At the rVV10 level, thenardite-type cadmium orthosilicate shows an effective isotropic shear modulus μ of 40.3 GPa, an isotropic modulus of elasticity E of 108 GPa, an orientation-averaged Poisson's ratio of 0.347, a second-order elastic constant C11 of 180 GPa, a second-order elastic constant C12 of 65.8 GPa and a second-order elastic constant C13 of 125 GPa. In experiments on AuCl3 (P21/c), the formation enthalpy is -28.3 kcal/mol (298 K). According to DFT-PBEsol, gold(III) chloride in P21/c has a ΔH_f of -0.32 eV per atom. According to HSEsol, L12 ScPt3 has a magnetization M of 0.07 μ_B/atom. According to MS2, tetragonal titanium beryllide has a cell volume per atom of 8.5 Å^3/atom. At the HISS level, rock-salt CrN in Fm-3m (on the r2SCAN structure) shows a calculated smallest direct gap of 2.55 eV. Experimentally, SrMgSnSe4 (orthorhombic) has a band gap of 1.8 eV. At the HISS level, SrMgSnSe4 in Fdd2 (at the r2SCAN+rVV10 geometry) shows a calculated electronic band gap of 3.26 eV. In the lab, ZrNiSn (F-43m) shows a band gap of 0.5 eV (half-Heusler, single crystal, angle-resolved photoemission spectroscopy). According to OFR2, half-Heusler zirconium nickel tin in F-43m has a calculated electronic band gap of 0.57 eV. Experiment gives MnMoO4 (C2/m) a refractive index of 2.11 (mean index, strongly birefringent). At the DFT-HSE06 level, wolframite-type manganese molybdate in P2/c (using the r²SCAN-D3 relaxed structure) (remark: on the structure from r²SCAN+D3, of the electrons alone, at long wavelengths) shows an optical index n of 2.52 and a Δn of 0.286. According to RPBE, FeOCl in Pmmn (remark: it relaxed far from the starting structure) has a site-resolved spin magnetic moment of Fe of 3.52 Bohr magnetons. Experiment gives ZnBr2 (I41/acd) a formation enthalpy of -328.7 kJ/mol, or -1.136 eV/atom (298 K). According to DFT-r2SCAN, ZnBr2 in I41/acd has a ΔH_f of -1.05 eV per atom. At the r²SCAN+rVV10 level, La3LuSe6 in Pnnm shows a cohesive energy of 5.66 eV per atom. In experiments on YFe2 (Fd-3m), a = 7.36 Å. At the MS2 level, C15 YFe2 in Fd-3m shows an a-axis length of 7.237 angstrom.